Computed values

Compound	Space group	System	experiment	Theory	Remark	γ_surf [J/m2]
IrSbS(100) surface	Pmn2_1	3.8 Å slab	-	PBE	-	0.8
MnP-type NiGe(010) surface	-	5.2 Å slab	-	MACE-MPA-0 (machine-learned potential)	-	1.4
titanium iridium silicide (TiIrSi2)	P2_1/m	(001) surface plane, 18.1 Å slab	-	r2SCAN	-	1.9
ordered Sn0.5Si0.5O2(010) surface	P2_12_12	9.8 Å slab	-	r2SCAN+rVV10	doubtful: it includes the strain energy of another functional's geometry	1.4
YNi2B2C	I4/mmm	(100) surface, 3.5 Å film	-	PET-MAD-S 1.6 (machine-learned potential)	-	2.2
ZrGeO4(010) surface	Cmmm	13.5 Å slab	-	r2SCAN	-	1.2
CuSn4 intermetallic	Ccce	(110) surface plane, 5.5 Å slab	-	MACE-MPA-0 (machine-learned potential)	-	0.3
TaNbN2	Amm2	(100) surface, 7.4 Å film	-	PBE	-	3.0
FeMo2 intermetallic	P-3m1	(11-20) surface plane, 6.5 Å slab	-	PW91	doubtful: it includes the strain energy of another functional's geometry	2.7
wurtzite CdTe(10-10) surface	-	15.9 Å slab	-	PET-MAD-S 1.6 (machine-learned potential)	-	0.2
calcium beryllium germanide (CaBe2Ge2)	P4/nmm	(100) surface plane, 8.1 Å slab	-	LDA	doubtful: it includes the strain energy of another functional's geometry	1.2
Mo	Im-3m	(001) surface, 11.0 Å film	Mo (Im-3m): mean surface energy = 3 J/m²	PBEsol	-	3.6
zinc-blende FeN(110) surface	-	7.4 Å slab	-	LDA	doubtful	2.0
wurtzite GaN(10-10) surface	P6_3mc	11.0 Å slab	-	vdW-DF2	doubtful: it includes the strain energy of another functional's geometry	1.7
Sn3SeTe2(10-10) surface	P-3m1	7.6 Å slab	-	PBEsol	-	0.4
NbSiC2(11-20) surface	R3m	4.8 Å slab	-	PET-MAD-S 1.6 (machine-learned potential)	-	2.1